Simulation summary

| crystal | symmetry | case | method | remark | result | experimental value |
|---|---|---|---|---|---|---|
| VNb5Sn2 | P-4m2 | biaxial ε∥ = +1.6%, (100) plane | PBEsol | doubtful: the cells may differ in a second way, such as a distortion that only some of them made, so their differences needn't come from the stated change | density of states within about 0.2 eV of the Fermi level 1.295 states/eV per atom; energy relative to the unstrained cell 4.728 meV/atom; mean in-plane stress, positive in tension 4.073 GPa | - |
| ScCo2Ga2 | I4/mmm | using the YCo2Ga2 cell parameters | optB86b-vdW | - | density of states within about 0.2 eV of the Fermi level 0.633 states/eV per atom | - |
| L12 Fe3Al | - | - | HSE03 | - | density of states within about 0.2 eV of the Fermi level 0.409 states/eV per atom; spin polarisation near the Fermi level -21.90 %; largest spin moment on one atom 2.787 μB | Fe3Al (Fm-3m): ordered moment 1.5 μB (for Fe) |
| Sc2BiSe | Pmmn | - | r2SCAN | - | density of states within about 0.2 eV of the Fermi level 0.478 states/eV per atom; shear modulus (Hill average) 43.60 GPa; Young's modulus (Hill average) 109.1 GPa; Poisson's ratio (Hill average) 0.251; longitudinal speed of sound in a polycrystal 4.450 km/s; transverse speed of sound in a polycrystal 2.567 km/s | - |